First-principles data

| formula | space group | system | method | result | experimental value |
|---|---|---|---|---|---|
| LiAlSiGeO$_6$ | P2 | - | TASK | theoretical minimum direct band gap 7.152 eV | - |
| LiNbRhTl | F$\bar{4}$3m | - | HSE06 hybrid DFT | theoretical minimum direct band gap 1.441 eV; hole effective mass m$_h$* harmonically averaged over directions 0.343 m_0 | - |
| C$_8$H$_6$Se$_2$ | P2$_1$/c | at 4 GPa | MGGAC | theoretical minimum direct band gap 2.733 eV | - |
| MgTeMoO$_6$ | P2$_1$2$_1$2 | +3% biaxial strain in the (001) plane, other dimensions held | DD-r²SCANH | theoretical minimum direct band gap 5.108 eV | - |
| PbSrSc4O8 | P-31m | on the lattice of BaSrSc4O8 | HSE06 hybrid DFT | theoretical minimum direct band gap 4.431 eV | - |
| CsRbBrI | P4/mmm | - | B3PW91 | theoretical minimum direct band gap 5.445 eV | - |
| Na$_3$NbSe$_2$Te$_2$ | Fmm2 | - | HSE06 hybrid DFT | theoretical minimum direct band gap 1.443 eV; hole effective mass m$_h$* harmonically averaged over directions 0.485 m_0 | - |
| CH8N4O4S | P-1 | at 1.5 GPa | vdW-DF3-opt1 | theoretical minimum direct band gap 5.323 eV | - |
| C$_{10}$H$_{14}$O$_4$Pt | P$\bar{1}$ | -0.5% biaxial strain in the (001) plane | HSE06 hybrid DFT | theoretical minimum direct band gap 3.614 eV | - |
| In$_4$SnSe$_4$ | Pa$\bar{3}$ | - | HSEsol | theoretical minimum direct band gap 1.519 eV; hole effective mass m$_h$* harmonically averaged over directions 0.355 m_0 | band gap = 1.6 eV (powder, diffuse reflectance UV-visible spectroscopy) |
| Hf3S3Se2Te | Cm | - | HSE06+D3(BJ) | theoretical minimum direct band gap 0.676 eV | - |
| ZnS | P3m1 | -0.8% biaxial strain in the (11-20) plane | DFT (PBEsol) | theoretical minimum direct band gap 2.117 eV | unstrained ZnS (β, F-43m): band gap = 3.6 eV (0 K) |
| POF | P2$_1$ | - | MS-B86bl | theoretical minimum direct band gap 4.399 eV | - |
| Bi6O8S | R-3 | - | r²SCAN0 | theoretical minimum direct band gap 3.894 eV | - |
| In6S7 | P21/m | -2.25% biaxial strain in the (010) plane | r2SCAN meta-GGA | theoretical minimum direct band gap 0.245 eV | unstrained In6S7 (P21/m): band gap = 0.75 eV (intrinsic dark conductivity) |
| Ge$_3$SeTe$_2$ | Pmmn | +2.4% uniaxial strain along [100], other dimensions held | HSE06 hybrid DFT | theoretical minimum direct band gap 0.760 eV | - |